- Ti9O17 [P-1], (010) plane strained biaxially by -1%: DFT-HSE06 volume 10.3 Å3/atom; vs experimental value: unstrained Ti9O17 (P-1): volume = 10.53 Å³/atom (diffraction)
- Zr4MoGa3 [I4/mcm], under 4 GPa: DFT-PBEsol volume 17.7 Å3/atom
- Ni2Mn [P-3m1]: MEAM (force field) (remark: not the ground state; doubtful; without LO-TO splitting) ω_max(Γ) 299 cm⁻¹
- CdSn2Se2Te [Cmc21], on the lattice of PbSn2Se2Te: DFT-PBEsol density of states within about 0.4 eV of the Fermi energy 0.222 states/eV per atom